Simulation summary

compound & space group & case & method & remark & result & experiment \\
\hline
hexagonal Ga₂Pt₃Sr & P6/mmm & - & r²SCAN & - & lattice parameter a 5.664 Å; lattice parameter c 3.964 Å; volumetric mass density 12.24 g/cm3; mean nearest-neighbour distance 2.686 Å & - \\
monoclinic Cs₂I₄InNa & P2/m & (001) plane strained biaxially by +3% & MACE-MPA-0 (machine-learned potential) & - & volume per atom 50 Å³ per atom & - \\
B19 MoIr & Pmma & -1% biaxial strain in the (001) plane & PBEsol & without LO-TO splitting & highest phonon wavenumber at q = 0 (without LO–TO splitting) 228 cm-1 & - \\
rhombohedral AlCOSc & R3̄m & - & HSE06 & - & calculated band-gap energy 1.2 eV & - \\
β-chromium(II) pyrophosphate & - & - & HSE06 & not the ground state & volume per atom 12 Å³ per atom & Cr2P2O7 (C2/c): volume 11.83 Å³/atom (140 K, diffraction) \\
trigonal CuNiRh & P3m1 & - & MVS & - & magnetization M 0.5 μB/atom & - \\
Ba2Au & P-3m1 & - & SevenNet-l3i5 (machine-learned potential) & - & volume per atom 52 Å³ per atom & - \\
monoclinic CaLi₂Te₄Th & P2/m & - & HSE06 & - & calculated minimum vertical band gap 1.563 eV; Voigt–Reuss–Hill shear modulus 16.79 GPa; Hill-averaged Young's modulus 42.66 GPa; Voigt-Reuss-Hill Poisson ratio ν_VRH 0.270; vL (polycrystal) 3.115 km/s; transverse wave speed cT in a polycrystalline solid 1.748 km/s & - \\